Calculated properties

According to DFT-PBE, Al4MgZnO8 (F-43m) has a calculated band gap of 4.31 eV. At the DFT-r2SCAN level, NiAs-type MnSe (P63/mmc) (remark: doubtful: the differences between the cells may be largely numerical noise or rounding) shows a lowest q = 0 optical phonon frequency ν_opt (minus sign if imaginary) of 70.52 cm^-1. According to HSEsol, Li₄NbCu₃O₈ (C2/m, #12) has a largest atomic spin magnetic moment of 0.991 Bohr magnetons. According to DFT-r2SCAN, 2H-CuAlO₂ (+2.4% biaxial strain in the (0001) plane, other dimensions held) has a ΔE vs. the undeformed cell of 13.45 meV per atom and a ⟨σ∥⟩ (tension positive) of 8.604 GPa. According to DFT-PBE, Mg₃B₅C (Amm2, #38) (+1.2% biaxial strain in the (010) plane) has a density of states within about 0.2 eV of the Fermi energy of 0.157 states/eV per atom, a ΔE vs. the undeformed cell of 2.933 meV per atom and a ⟨σ∥⟩ (tension positive) of 4.547 GPa. At the Tersoff (force field) level, moissanite-6H (SiC) (started as P63mc (form 2)) shows an atomic volume of 10.4 Å³ per atom. In the lab, it shows a volume of 10.36 Å³/atom (6-layer polytype, diffraction). According to DFT-PBEsol, Co3Ir (P4/mmm) has a ρ_calc of 13.49 g/cm3, a nearest-neighbor distance averaged over all atoms of 2.467 Å, a unit-cell edge length a of 2.574 Å and a mean Ir-site bond distance (CN = 12) of 2.571 Å. At the DFT-PBEsol level, In₃As₂Sb (I-4m2, #119) shows a nearest-neighbor distance averaged over all atoms of 2.681 Å, a unit-cell edge length a of 4.418 Å, a length of lattice vector c of 18.64 Å and a mean In-site bond distance (CN = 4) of 2.702 Å.